First-principles data

Within B3PW91, PbS2 in P63mc is found to have a theoretical band gap of 1.10 eV.
BaSrZr2O6 (barium strontium zirconium oxide) in R3m (under 15 GPa) was studied in HSE (remark: doubtful: the cell's symmetry or starting geometry may have kept it from a lower structure), where its theoretical band gap equals 5.00 eV.
Within HSE, Pd5Ag2Te (palladium silver telluride) in I4mm (under uniaxial strain of -2.4% in the [001] direction) is found to have a theoretical band gap of 0.00 eV.
VSnS3Se in Ima2 (under biaxial strain of +2% in the (001) plane, other dimensions fixed) was studied in HSE, where its theoretical band gap equals 0.00 eV.
Within r²SCAN, Fe4Ni3 intermetallic in I4/mmm is found to have a theoretical band gap of 0.00 eV.
Ti2Ag5 intermetallic in I4/mmm (under uniaxial strain of +1.5% in the [100] direction) was studied in AM05, where its theoretical band gap equals 0.00 eV.
Hg3Bi2S2Cl8 in C2/m was studied in PBE0@PBE, where its theoretical band gap equals 4.73 eV. When it is measured, the band gap is 3.26 eV (optical measurement).
Within HSE, ZnGe2O5 in C2/c is found to have a theoretical band gap of 3.87 eV.
Lu6TeO12 in R-3 was studied in DD-RSH-CAM, where its theoretical band gap equals 5.88 eV.
Within DFT-LDA, C18H12N2Te2 in C2 is found to have a theoretical band gap of 2.19 eV.
Cr3Pd4 intermetallic in I4/mmm was studied in r²SCAN-L, where its theoretical band gap equals 0.00 eV.
Within GW (G0W0@PBEsol), C3H12BN in R3m (under 3 GPa) is found to have a theoretical band gap of 9.57 eV.
Na3VSSe3 in R3m was studied in TASK, where its theoretical band gap equals 2.27 eV.
Sn2PtS3Se3 in P3m1 (under uniaxial strain of -1% in the [1-100] direction) was studied in SCAN+rVV10, where its theoretical band gap equals 0.48 eV.
Within r²SCAN, Cu2SnS2Se in Cmc21 is found to have a theoretical band gap of 0.00 eV.
Within mBEEF, TaSn3S2Se6 in P3m1 (under 4.5 GPa) is found to have a theoretical band gap of 0.00 eV.